First-principles data

## Ba<sub>3</sub>Sc<sub>4</sub>O<sub>9</sub> [R-3, rhombohedral]
PBEsol results
enthalpy of formation: -3.36 eV atom⁻¹

## ErIrSi<sub>3</sub> [I4mm, tetragonal]
r2SCAN results
average volume per atom: 17.0 Å^3/atom

## Co<sub>5</sub>Ni [Cmmm, orthorhombic], +0.8% uniaxial strain along [100]
r2SCAN results
net spin moment: 1.67 μB per atom

## NbAs [I4<sub>1</sub>md, tetragonal], +3.38% shear strain between [001] and [110]
PBEsol results
theoretical electronic band gap: 0.00 eV
measured: unstrained NbAs (I41md): band gap 0 eV (a metal, no gap)

## Sn<sub>3</sub>S<sub>5</sub>Te [P31m, trigonal]
SG4 results
theoretical direct gap E<sub>g</sub>,dir: 1.127 eV

## Y<sub>3</sub>MnAl<sub>3</sub>Ga<sub>2</sub> [P-62m, hexagonal], on the lattice of Y3MnAl3Si2
optPBE-vdW results
net spin moment: 0.29 μB per atom

## Al6Te2Se3S [P3m1], -2% biaxial strain in the (0001) plane
rev-vdW-DF2 results
conduction-band effective mass: 0.42 m0

## Ce<sub>2</sub>MnIr<sub>4</sub>As<sub>3</sub> [P-4m2, tetragonal]
PBEsol results
remark: not the ground state
bulk modulus K: 180 GPa

## Pd3Au2Ga2 [C2/m], -1% uniaxial strain along [001]
HSE06 results
remark: doubtful: the cells may differ in a second way, such as a distortion that only some of them made, so their differences needn't come from the stated change
average volume per atom: 16.1 Å^3/atom

## MnPdSb<sub>4</sub> [P2/m, monoclinic], spins up-down-up-down
HSEsol results
D(E) averaged from about 0.4 eV below to about 0.4 eV above E<sub>F</sub>: 0.351 states/eV per atom
maximum spin magnetic moment on a single atom: 3.189 μ_B

## Cs3RbSe2 [P-4m2]
PBEsol results
lowest zone-center optical phonon frequency (negative if imaginary): 38.37 cm^-1
mean high-frequency relative permittivity: 3.617
zero-frequency electronic refractive index (directional average): 1.902

## W2Mo2CrN5 [P3m1], P3m1 order with 4% unlike pairs
TM results
remark: doubtful: it includes the strain energy of another functional's geometry
energy difference ΔE with respect to the P3m1 arrangement having 9% dissimilar-atom pairs: 8.905 meV/atom